First-principles data

[r2SCAN meta-GGA] wurtzite ZnS in P63mc: unit-cell parameter a = 3.804 Å, lattice parameter c = 6.246 Å, density = 4.134 g/cm^3, average nearest-neighbor distance = 2.333 Å, average distance between Zn and its 4 nearest neighbours = 2.334 Å [experimental value: a = 3.82, c = 6.26 Å (wurtzite, 300 K), density = 4.09 g/cm³ (wurtzite 2H, X-ray density)]
[r2SCAN meta-GGA] Au1 Ba1 in Pnma, copper at the gold position (Cu_Au), sublattice concentration 1/16: unit-cell parameter a = 8.419 Å, unit cell dimension b = 4.943 Å, lattice parameter c = 6.435 Å, average bond length at the dopant site (9 nearest neighbors) = 3.312 Å, relative change in volume per atom = -0.083 %
[r2SCAN meta-GGA] L11 PtCu in R-3m, Mg substituting for Cu, 1 in 16: unit-cell parameter a = 2.734 Å, lattice parameter c = 12.71 Å, average bond length at the dopant site (12 nearest neighbors) = 2.724 Å, relative change in volume per atom = 0.810 %
[r2SCAN meta-GGA] B1 indium monoselenide, ruthenium at the indium position (Ru_In), sublattice concentration 1/16: unit-cell parameter a = 5.827 Å, average bond length at the dopant site (6 nearest neighbors) = 2.563 Å, relative change in volume per atom = -1.927 %
[r2SCAN meta-GGA] Ge1 Ni3 Pt1 Si3 in R3: unit-cell parameter a = 6.493 Å, lattice parameter c = 8.162 Å
[r2SCAN meta-GGA] Mg1 S2 Se1 Zn2 in Cm, tellurium at the sulfur position (Te_S) (next to 1 Mg and 3 Zn), sublattice concentration 1/12: unit-cell parameter a = 13.14 Å, unit cell dimension b = 3.970 Å, lattice parameter c = 5.629 Å, average bond length at the dopant site (4 nearest neighbors) = 2.622 Å, relative change in volume per atom = 2.237 %
[DFT (PBEsol)] Ni1 Pt5 in Pm: unit-cell parameter a = 2.713 Å, unit cell dimension b = 4.564 Å, lattice parameter c = 7.148 Å, density = 19.76 g/cm^3, average nearest-neighbor distance = 2.654 Å, average distance between Ni and its 12 nearest neighbours = 2.706 Å
[r2SCAN meta-GGA] Ag1 Au1 Mg1 Zr1 in F-43m, hafnium at the zirconium position (Hf_Zr), sublattice concentration 1/8: unit-cell parameter a = 6.690 Å, average bond length at the dopant site (8 nearest neighbors) = 2.868 Å, relative change in volume per atom = -0.231 %
[r2SCAN meta-GGA] As1 Ga4 N1 P2 in Pm, sulfur at the nitrogen position (S_N), sublattice concentration 1/4: unit-cell parameter a = 6.154 Å, unit cell dimension b = 3.801 Å, lattice parameter c = 6.507 Å, average bond length at the dopant site (4 nearest neighbors) = 2.462 Å, relative change in volume per atom = 4.038 %
[r2SCAN meta-GGA] Al2 N1 Ti6 in P-3m1, germanium at the aluminum position (Ge_Al), sublattice concentration 1/6: unit-cell parameter a = 5.769 Å, lattice parameter c = 4.685 Å, average bond length at the dopant site (12 nearest neighbors) = 2.867 Å, relative change in volume per atom = -0.666 %
[HSE06 hybrid DFT] layered LiRhO2 in R-3m: unit-cell parameter a = 3.021 Å, lattice parameter c = 14.15 Å [experimental value: a = 3.02, c = 14.3 Å (CsCl2I type)]
[r2SCAN meta-GGA] NiAg11Sn4 in Pmm2, In substituting for Sn (site 1 of 4), 1 in 8: unit-cell parameter a = 4.728 Å, unit cell dimension b = 5.908 Å, lattice parameter c = 10.46 Å, average bond length at the dopant site (12 nearest neighbors) = 2.975 Å, relative change in volume per atom = -0.137 %
[r2SCAN meta-GGA] Pd6 Sn2 Te1 in P-62m, lead at the palladium position (Pb_Pd) (13-fold site), sublattice concentration 1/18: unit-cell parameter a = 7.521 Å, lattice parameter c = 3.306 Å, average bond length at the dopant site (13 nearest neighbors) = 3.113 Å, relative change in volume per atom = 4.082 %
[r2SCAN meta-GGA] Ag1 As1 Cu1 O4 in I-4, lead at the silver position (Pb_Ag), sublattice concentration 1/4: unit-cell parameter a = 5.714 Å, lattice parameter c = 6.072 Å, average bond length at the dopant site (4 nearest neighbors) = 2.475 Å, relative change in volume per atom = 4.742 %
[r2SCAN meta-GGA] Zr5InPb3 in P63/mcm, Mo substituting for Zr (7-fold site), 1 in 20: unit-cell parameter a = 8.870 Å, lattice parameter c = 5.985 Å, average bond length at the dopant site (7 nearest neighbors) = 2.952 Å, relative change in volume per atom = -1.126 %
[DFT (PBEsol)] pyrochlore gadolinium stannate, hafnium at the gadolinium position (Hf_Gd), sublattice concentration 1/8: unit-cell parameter a = 10.45 Å, average bond length at the dopant site (8 nearest neighbors) = 2.350 Å, relative change in volume per atom = -0.209 %
[r2SCAN meta-GGA] Pb3 S1 Se3 Sn1 in Pmm2, phosphorus at the selenium position (P_Se) (site 2 of 3), sublattice concentration 1/12 (remark: doubtful: the cells may differ in a second way, such as a distortion that only some of them made, so their differences needn't come from the stated change): unit-cell parameter a = 4.332 Å, unit cell dimension b = 6.061 Å, lattice parameter c = 8.580 Å, relative change in volume per atom = -1.855 %
[r2SCAN meta-GGA] Ge5 Sn1 in P-4m2: unit-cell parameter a = 4.118 Å, lattice parameter c = 17.52 Å
[r2SCAN meta-GGA] N2 Ti1 W1 in P3m1: unit-cell parameter a = 3.071 Å, lattice parameter c = 11.64 Å, density = 9.072 g/cm^3, average nearest-neighbor distance = 1.945 Å, closest atom–atom distance = 1.928 Å
[HSE06 hybrid DFT] F1 Ga1 S1, 2D slab: unit-cell parameter a = 3.646 Å, geometric thickness (center to center of the outermost atoms) = 2.692 Å
[DFT (PBEsol)] Cu4CrSe4 in I-42m, Mo substituting for Cr, 1 in 4: unit-cell parameter a = 5.495 Å, lattice parameter c = 11.21 Å, average bond length at the dopant site (4 nearest neighbors) = 2.426 Å, relative change in volume per atom = 0.899 %
[DFT (PBEsol)] indium nitride in I4/mmm, -2.4% biaxial strain in the (001) plane: unit-cell parameter a = 3.209 Å, lattice parameter c = 4.736 Å
[r2SCAN meta-GGA] Al1 Mg1 Zr6 in P4/mmm, tin at the aluminum position (Sn_Al), sublattice concentration 1/4: unit-cell parameter a = 4.445 Å, lattice parameter c = 8.848 Å, average bond length at the dopant site (12 nearest neighbors) = 3.139 Å, relative change in volume per atom = 0.687 %
[r2SCAN meta-GGA] calcium sulfate in P6422: unit-cell parameter a = 6.987 Å, lattice parameter c = 6.280 Å [experimental value: a = 6.969, c = 6.3 Å (diffraction)]
[r2SCAN meta-GGA] K2AgVCl6 in P-3m1: unit-cell parameter a = 6.947 Å, lattice parameter c = 6.587 Å
[DFT (PBEsol)] Cu1 Ge2 Sr1 Zn1, slab cut parallel to the (100) plane, slab thickness of about 9 Å, surface indexed in the ordered cell: unit-cell parameter a = 4.279 Å, unit cell dimension b = 10.34 Å, average nearest-neighbor distance = 2.611 Å, geometric thickness (center to center of the outermost atoms) = 6.705 Å
[r2SCAN meta-GGA] ZrTi3V2C6 in C2/m, Fe substituting for V, 1 in 6: unit-cell parameter a = 10.15 Å, unit cell dimension b = 3.068 Å, lattice parameter c = 8.692 Å, average bond length at the dopant site (6 nearest neighbors) = 2.134 Å, relative change in volume per atom = -0.109 %
[r2SCAN meta-GGA] Hf3 N1 in P6322, tin at the hafnium position (Sn_Hf), sublattice concentration 1/18: unit-cell parameter a = 5.575 Å, lattice parameter c = 5.175 Å, average bond length at the dopant site (2 nearest neighbors) = 2.612 Å, relative change in volume per atom = 0.163 %
[r2SCAN meta-GGA] Co3 Ir1 Si2 in Pmc21: unit-cell parameter a = 3.732 Å, unit cell dimension b = 6.977 Å, lattice parameter c = 5.265 Å
[HSE06 hybrid DFT] LiOsF6 in R-3: unit-cell parameter a = 5.352 Å, lattice parameter c = 13.58 Å, density = 4.602 g/cm^3, average nearest-neighbor distance = 1.898 Å, closest atom–atom distance = 1.877 Å [experimental value: a = 5.106, c = 13.611 Å (299 K, synchrotron powder XRD)]
[HSE06 hybrid DFT] RbKSr2Bi2 in P4mm: unit-cell parameter a = 5.721 Å, lattice parameter c = 8.681 Å, density = 4.195 g/cm^3, average nearest-neighbor distance = 3.465 Å, average distance from Rb to the nearest atom = 3.662 Å
[r2SCAN meta-GGA] Al1 B1 Li2 S4 in I-4, beryllium at the boron position (Be_B), sublattice concentration 1/8: unit-cell parameter a = 5.490 Å, lattice parameter c = 9.281 Å, average bond length at the dopant site (4 nearest neighbors) = 2.101 Å, relative change in volume per atom = 0.694 %